Compound & Symmetry & Case & experiment & Method & Result \\
\hline
Ta₂B (tantalum boride) & Fddd, No. 70 & - & Ta2B (I4/mcm): volume 13.56 Å³/atom (diffraction) & r2SCAN & average volume per atom 13.6 Å3/atom \\
LiMoN₂ (lithium molybdenum nitride) & P6₃/mmc, No. 194 & (101̄3) surface & - & r2SCAN & surface energy 1.13 J m-2 \\
Sm₅TaMoO₁₂ (samarium tantalum molybdenum oxide) & C2, No. 5 & - & - & r2SCAN & formation enthalpy -3.44 eV/atom \\
LaMoO3 & Pnma & - & - & r²SCAN+U & formation enthalpy -2.96 eV/atom \\
BaTa₃S₇ (barium tantalum sulfide) & P6̄, No. 174 & - & - & PBEsol & average volume per atom 21.5 Å3/atom \\
ScNbO4 & I41/a & - & ScNbO4 (monoclinic wolframite-type, P2/c): band gap 4.8 eV (powder, UV-vis diffuse reflectance) & HSE06 & calculated minimum direct band gap 3.63 eV; mass density 4.73 g/cm3; energy above the convex hull of competing phases 37 meV per atom \\
InSi₂P & Pca2₁, No. 29 & - & - & r²SCAN+rVV10 & formation enthalpy -0.13 eV/atom \\
Li₃Mg₂ZnAs₃ (lithium magnesium zinc arsenide) & I4̄m2, No. 119 & bands: hse06, direction: fastest, kelvin: 300, field: 100, length: 50 & - & ensemble Monte Carlo (on r²SCAN's valleys corrected by HSE06) & electron mobility parallel to the electric field (Monte Carlo) 220 cm²/Vs \\